crystal; symmetry; case; theory; result; experimental value
Pd-Cd-Ga compound PdCd₂Ga; Fmmm, no. 69; -; DFT-HSE06; formation energy -0.3 eV per atom; -
magnesium cadmium zinc telluride Mg₂CdZnTe₄; P4̄m2, no. 115; (110)-plane biaxial strain: +3%; DFT-r2SCAN; volume 33 Å³ per atom; -
In₂GeTe; I4̄2d, no. 122; (001)-plane biaxial strain: -0.8%; vdW-DF-cx; volume 33 Å³ per atom; -
LiAg; Fd-3m; -; DFT (LDA); volume 15 Å³ per atom; LiAg (Pm-3m): volume 15.90 Å³/atom (diffraction)